Task: estimate the r2SCAN result for Nb14VSn intermetallic (P4/mmm).
Answer: lattice parameter a 6.608 angstrom and unit cell dimension c 6.590 angstrom

Q: What does r2SCAN give for MAX-phase Ti2GaN?
A: The lattice parameter a is 3.001 angstrom and the unit cell dimension c is 13.27 angstrom.
As measured, Ti2GaN (P63/mmc) has a = 3 Å.

Q: What does r2SCAN give for substitutional Al on the B site (AlB) in beta-YbBO3 (1/8 substitution)?
A: The lattice parameter a is 4.908 angstrom, the unit cell dimension c is 16.03 angstrom, the average bond length at the dopant site (3 nearest neighbors) is 1.762 angstrom and the change in cell volume per atom is -0.211 %.

Q: What does PBEsol give for a slab cut parallel to the (11-20) plane of Ga3AlPSb3 (film thickness ~8 Å, plane indexed on the ordered lattice)?
A: The lattice parameter a is 7.263 angstrom, the b lattice parameter is 13.83 angstrom, the ⟨d_NN⟩ is 2.512 angstrom and the thickness between the outermost atoms is 7.087 angstrom.

Q: What does r2SCAN give for the zinc tin arsenide Zn2SnAs3 (Cc)?
A: The lattice parameter a is 7.093 angstrom, the b lattice parameter is 12.26 angstrom and the unit cell dimension c is 7.050 angstrom.

Q: What does r2SCAN give for substitutional Pb on the In site (PbIn) in indium gallium antimonide InGaSb2 (P3m1) (1/9 substitution)?
A: The lattice parameter a is 4.501 angstrom, the unit cell dimension c is 7.397 angstrom, the average bond length at the dopant site (4 nearest neighbors) is 2.919 angstrom and the change in cell volume per atom is 1.091 %.

Q: What does r2SCAN give for substitutional Zn on the Hg site (ZnHg) in spinel HgCr2O4 (1/4 substitution)?
A: The lattice parameter a is 8.624 angstrom, the average bond length at the dopant site (4 nearest neighbors) is 2.024 angstrom and the change in cell volume per atom is -2.902 %.

Task: estimate the PBEsol result for TiNiAl2 intermetallic (P4/mmm).
Answer: lattice parameter a 2.825 angstrom, unit cell dimension c 6.867 angstrom, ρ_calc 4.863 g/cm³, ⟨d_NN⟩ 2.558 angstrom and shortest interatomic distance 2.475 angstrom

Task: estimate the PBEsol result for substitutional Cr on the Ni site (CrNi) in B2 NiAl (6.25% Cr substitution).
Answer: lattice parameter a 2.870 angstrom, average bond length at the dopant site (8 nearest neighbors) 2.506 angstrom and change in cell volume per atom 0.726 %

Q: What does r2SCAN give for the lithium strontium niobium oxide LiSr3NbO6 (R-3c)?
A: The lattice parameter a is 9.813 angstrom and the unit cell dimension c is 11.18 angstrom.

Task: estimate the r2SCAN result for substitutional Re on the Zn site (ReZn) in wurtzite ZnS (P63mc) (1/24 substitution).
Answer: lattice parameter a 3.812 angstrom, unit cell dimension c 6.233 angstrom, average bond length at the dopant site (4 nearest neighbors) 2.317 angstrom and change in cell volume per atom 0.099 %

Q: What does r2SCAN give for the scandium rhodium silicide ScRhSi3 (Cmmm)?
A: The lattice parameter a is 3.928 angstrom, the b lattice parameter is 21.52 angstrom, the unit cell dimension c is 3.907 angstrom, the ρ_calc is 4.668 g/cm³, the ⟨d_NN⟩ is 2.437 angstrom and the shortest interatomic distance is 2.292 angstrom.

Task: estimate the r2SCAN result for InAl2As2Sb (Cm).
Answer: lattice parameter a 13.95 angstrom, b lattice parameter 4.228 angstrom, unit cell dimension c 5.986 angstrom, ρ_calc 4.572 g/cm³, ⟨d_NN⟩ 2.520 angstrom and average distance d_avg from Al to the 4 nearest atoms 2.542 angstrom

Q: What does r2SCAN give for substitutional Cd on the Mn site (CdMn) in yttrium manganese oxide YMn2O6 (P-31m) (1/6 substitution)?
A: The lattice parameter a is 5.002 angstrom, the unit cell dimension c is 4.800 angstrom, the average bond length at the dopant site (6 nearest neighbors) is 2.156 angstrom and the change in cell volume per atom is 3.454 %.

Task: estimate the r2SCAN result for Zr2AsN (P4/mmm).
Answer: lattice parameter a 3.596 angstrom, unit cell dimension c 5.102 angstrom, ρ_calc 6.831 g/cm³, ⟨d_NN⟩ 2.543 angstrom and shortest interatomic distance 2.543 angstrom

Q: What does PBEsol give for substitutional Mo on the Mn site (MoMn) in MnAu2 intermetallic (Pnma) (1/8 substitution)?
A: The lattice parameter a is 5.715 angstrom, the b lattice parameter is 3.942 angstrom, the unit cell dimension c is 8.550 angstrom, the average bond length at the dopant site (12 nearest neighbors) is 2.820 angstrom and the change in cell volume per atom is 0.177 %.